Task: estimate the LDA result for LiLaVAs2 (Pmmm) ((100) biaxial strain, ε_∥ = +3.6%, ε_⊥ = 0).
Answer: density of states within about 0.2 eV of the Fermi level 0.731 states/eV per atom, spin polarisation near the Fermi level 28.68 % and largest spin moment on one atom 1.675 μB

Q: What does optB88-vdW give for BP (P63/mmc)?
A: The lowest optical phonon at the zone centre (negative if imaginary) is -42.17 cm⁻¹.

Q: What does PBEsol give for MnSe2 (Pa-3) (spin-unpolarized) (remark: doubtful)?
A: The density of states within about 0.4 eV of the Fermi level is 1.318 states/eV per atom.

Task: estimate the PBE+D3 result for ordered Cs0.5K0.5F (P4/mmm).
Answer: bulk modulus 27 GPa

Q: What does r2SCAN give for Al (Fm-3m)?
A: The volume is 16 Å³/atom.
Measurements on it find a volume of 16.41 Å³/atom (diffraction).

Task: estimate the PBE result for ordered Hg0.5Cd0.5Se (P3m1) (under an applied pressure of 1 GPa).
Answer: change in volume -2.143 %

Q: What does PBEsol give for CrP (P63/mmc) (starting from the NiAs-type structure)?
A: The density is 5.798 g/cm³, the mean distance to the nearest neighbour is 2.299 Å, the lattice constant a is 3.037 Å, the lattice constant c is 5.951 Å and the shortest distance from Cr to another atom is 2.299 Å.
In the lab, CrP (MnP type, Pnma) shows a density of 5.46 g/cm³ (powder, direct density measurement).

Task: estimate the LDA result for CoPd2Si6 (Immm).
Answer: density of states within about 0.2 eV of the Fermi level 0.242 states/eV per atom

Task: estimate the PBE result for SnCd2Se2Te (P-3m1).
Answer: calculated band gap 0.0 eV

Task: estimate the rigid-ion Morse (force field) result for 2H-CuAlO2 (biaxially strained by -3.6% in the (0001) plane).
Answer: volume 9 Å³/atom
As measured, unstrained CuAlO2 (P63/mmc) has a volume of 9.99 Å³/atom (diffraction).

Q: What does PBE give for TaV2MoS6 (R3) (remark: doubtful)?
A: The density of states within about 0.2 eV of the Fermi level is 0.531 states/eV per atom, the spin polarisation near the Fermi level is 15.27 % and the largest spin moment on one atom is 1.633 μB.

Q: What does PBEsol give for SnMgO2 (P4mm) (remark: doubtful: it includes the strain energy of another functional's geometry)?
A: The formation energy is -1.8 eV/atom.

Q: What does r2SCAN give for Hg7S6Se (Imm2)?
A: The volume is 27 Å³/atom.

Task: estimate the PBEsol result for Nb2CAs MAX phase (P63/mmc).
Answer: formation energy -0.7 eV/atom

Q: What does PBEsol give for NbVO5 (Cm) (biaxially strained by -1.5% in the (001) plane)?
A: The volume is 13 Å³/atom.

Q: What does HSE06@PBE give for ordered Hg0.5Zn0.5Te (P-4m2) (-4.5% [001] uniaxial strain, lateral dimensions fixed)?
A: The calculated smallest direct gap is 0.974 eV.